Computed values

Within HSE06 hybrid DFT, Sc<sub>3</sub>VO<sub>6</sub> (R3) is found to have a maximum spin magnetic moment on a single atom of 1.841 Bohr magnetons.
Within HSE06 hybrid DFT, CuAgSbO<sub>3</sub> (Pc) (at 2.5 GPa) is found to have an average electron effective mass of 1.56 m0.
Within DFT (PBEsol), Nb<sub>6</sub>AgHg<sub>3</sub> (Amm2) is found to have a K<sub>0</sub> of 142 GPa.
Within HSE06 hybrid DFT, V2PdCu (P4/mmm) is found to have an elastic constant C<sub>13</sub> of 133.5 GPa, an elastic constant C<sub>33</sub> of 315.4 GPa, an elastic constant C<sub>44</sub> of 112.1 GPa and a Poisson's ratio from the Hill-averaged bulk and shear moduli of 0.334.
Within r2SCAN meta-GGA, LiAlS<sub>2</sub> (R-3m) (remark: doubtful) is found to have a harmonic average of the effective mass of holes over crystal directions of 0.801 m0.
Within PBEsol+SOC, CeSi (Pnma) (-1.6% uniaxial strain along [010]) is found to have a magnetic moment of 0.22 μB per atom. As measured, unstrained CeSi (orthorhombic FeB-type, Pnma) has a saturation moment per atom of 0.875 μB (single crystal).
YCo (Cmcm) (on the lattice of YAl) was studied in TM, where its magnetic moment equals 0.42 μB per atom. When YCo (amorphous) is measured, the saturation moment per atom is 0.3 μB (film, 4.2 K).
TiRhCoCd (F-43m) was studied in DFT (PBEsol), where its K<sub>0</sub> equals 189 GPa.
anatase (TiO<sub>2</sub>) (-3% biaxial strain in the (001) plane) was studied in DFT (PBEsol) (remark: without LO-TO splitting), where its highest Γ-point phonon frequency equals 692 cm^-1. In the lab, unstrained TiO2 (anatase, I41/amd) shows a highest zone-centre phonon of 639 cm⁻¹ (powder, Raman).
C<sub>2</sub>H<sub>6</sub>N<sub>4</sub>Se<sub>2</sub> (P2<sub>1</sub>/c) was studied in DD-RSH-CAM, where its calculated band-gap energy equals 3.18 eV.
Within MACE-MPA-0 (machine-learned potential), LaNa<sub>2</sub>BiS<sub>4</sub> (P2/m) is found to have a polycrystalline shear modulus in the Voigt-Reuss-Hill approximation of 21.32 GPa, a Hill Young's modulus E<sub>H</sub> of 53.70 GPa, a Poisson's ratio from the Hill-averaged bulk and shear moduli of 0.260, a longitudinal sound speed in the polycrystalline material of 3.918 km s⁻¹, a S-wave velocity of the polycrystalline material of 2.232 km s⁻¹ and a Debye temperature Θ<sub>D</sub> from the average sound velocity of 251.5 K.
Within r2SCAN meta-GGA, BaNiCu2 (R-3m) is found to have a unit cell dimension a of 4.180 Å, a c lattice constant of 16.32 Å, a density of 6.521 g/cc and a mean nearest-neighbor separation of 2.578 Å.
Within DFT (PBEsol), Ti4NiAl5 (P4/mmm) is found to have an elastic constant C<sub>33</sub> of 176.4 GPa, an elastic constant C<sub>44</sub> of 122.2 GPa, a Poisson's ratio from the Hill-averaged bulk and shear moduli of 0.255, a longitudinal sound speed in the polycrystalline material of 7.282 km s⁻¹, a S-wave velocity of the polycrystalline material of 4.178 km s⁻¹ and a Debye temperature Θ<sub>D</sub> from the average sound velocity of 560.8 K.
Within RPA@r2SCAN, CaPdP (P6<sub>3</sub>/mmc) (remark: doubtful: it includes the strain energy of another functional's geometry) is found to have a ΔH<sub>f</sub> of -1.01 eV per atom.
PdCo<sub>2</sub>Sn<sub>4</sub> (C2/m) (+1.6% biaxial strain in the (100) plane, other dimensions held) was studied in DFT (PBEsol), where its D(E) averaged from about 0.2 eV below to about 0.2 eV above E<sub>F</sub> equals 0.683 states/eV per atom, its ΔE vs. the undeformed cell equals 7.922 meV atom⁻¹ and its mean biaxial stress (tension positive) equals 4.114 GPa.
C<sub>12</sub>H<sub>4</sub>Br<sub>4</sub>O<sub>2</sub> (P2<sub>1</sub>/c) (at 6 GPa) was studied in HSE06+D3(BJ) (remark: without LO-TO splitting), where its highest Γ-point phonon frequency equals 3263 cm^-1.